As measured, LuScFe2O6 (alloy, P63cm) has an ordered moment of 3.5 μB (for Fe, 5 K, neutron powder diffraction). At the PBE+U level, LuScFe2O6 (space group P1) shows a largest spin moment on one atom of 4.260 μB.